Computed values

C6H10N2O4 (Ibam) | HSE06+D3 | volume 8.0 Å³ per atom [measured: volume = 8.17 Å³/atom (293 K, diffraction)]
SnHg2Zn3Se6 (C2) | DFT-PBEsol | volume 21.1 Å³ per atom
Pb4SSe2Te (Imma), 62% unlike-species pairs, Imma ordering | DFT-r2SCAN | volume 30.3 Å³ per atom
TiSe3 (Cmcm), at 1 GPa | GFN1-xTB (tight binding) | volume 18.3 Å³ per atom
AgGaSnSe4 (Imma) | DFT-r2SCAN | volume 24.5 Å³ per atom
Ni2Te (P63/mmc) | DFT-r2SCAN | volume 15.5 Å³ per atom
Mo3V5 (P4/mmm) | DFT-PBEsol | volume 13.8 Å³ per atom
GeSi7 (Cm), -0.8% biaxial strain in the (010) plane | Tersoff (force field) | volume 20.1 Å³ per atom
LaYbH2O4 (Pm), -0.8% biaxial strain in the (100) plane | DFT-PBEsol | volume 11.4 Å³ per atom
VSe (P63/mmc), under biaxial strain of +2.4% in the (10-10) plane | MACE-MPA-0 (machine-learned potential) (remark: not the ground state) | volume 18.1 Å³ per atom [measured: unstrained VSe (P63/mmc): volume = 16.59 Å³/atom (diffraction)]
Nb2ZrN (P4/nmm) | DFT-HSE06 | volume 15.2 Å³ per atom
Ta (Pm-3n) | DFT-PBEsol | volume 18.2 Å³ per atom [measured: Ta (P-421m): volume = 18.41 Å³/atom (diffraction)]
AlGdH6 (R-3m) | DFT-PBEsol | volume 8.4 Å³ per atom
YO2 (C2/m) | MS-PBEl | volume 13.2 Å³ per atom [measured: YO2 (P21/c): volume = 17.16 Å³/atom (diffraction)]
InCo4Sc5 (P4/mmm) | DFT-PBEsol | volume 16.0 Å³ per atom
Mg8SeTe7 (Fmm2), +1.5% biaxial strain in the (100) plane | PET-OMat-S (machine-learned potential) | volume 34.0 Å³ per atom
TiBaS3 (P3m1) | DFT-PBEsol | volume 22.7 Å³ per atom [measured: TiBaS3 (P63/mmc): volume = 22.92 Å³/atom (diffraction)]
LaGe3 (P63/mmc) | PET-OMat-S (machine-learned potential) | volume 22.4 Å³ per atom
Cu10PtNi5 (Cmmm) | MACE-MPA-0 (machine-learned potential) | volume 11.9 Å³ per atom
SnPb3S4 (C2/c) | DFT-r2SCAN | volume 26.2 Å³ per atom
Ga2PAs (P4/mmm) | PET-MAD-S 1.6 (machine-learned potential) | volume 17.8 Å³ per atom
In2Pd (I4/mcm) | DFT-PBEsol | volume 20.0 Å³ per atom
Cu2ScZrSi2 (P21/m) | PET-OMAD-S (machine-learned potential) | volume 15.2 Å³ per atom
TaY2P3O (Immm) | DFT-r2SCAN | volume 19.8 Å³ per atom
HfAg3NaTe4 (P-43m) | PET-MAD-S 1.6 (machine-learned potential) | volume 32.6 Å³ per atom
ZnPbSTe (R3m), under 0.5 GPa | MACE-MPA-0 (machine-learned potential) | volume 26.1 Å³ per atom
PdCo (R-3m), under 9 GPa | DFT-PBEsol | volume 12.3 Å³ per atom
AuRhTa (I4mm), under biaxial strain of -1.2% in the (001) plane | DFT-r2SCAN | volume 16.1 Å³ per atom
NiLa2As (Pnma) | BEEF-vdW | volume 25.2 Å³ per atom
K2NiF4-type Ca2SiO4 (I4/mmm), at 8 GPa | DFT-PBEsol | volume 10.1 Å³ per atom [measured: Ca2SiO4 (P21/c) at ambient pressure: volume = 12.37 Å³/atom (diffraction)]
K4Cd4As2BiSb (I4mm), under biaxial strain of -2.4% in the (110) plane | DFT-HSE06 | volume 29.4 Å³ per atom
Pb4STe3 (P4/mmm) | DFT-r2SCAN | volume 33.0 Å³ per atom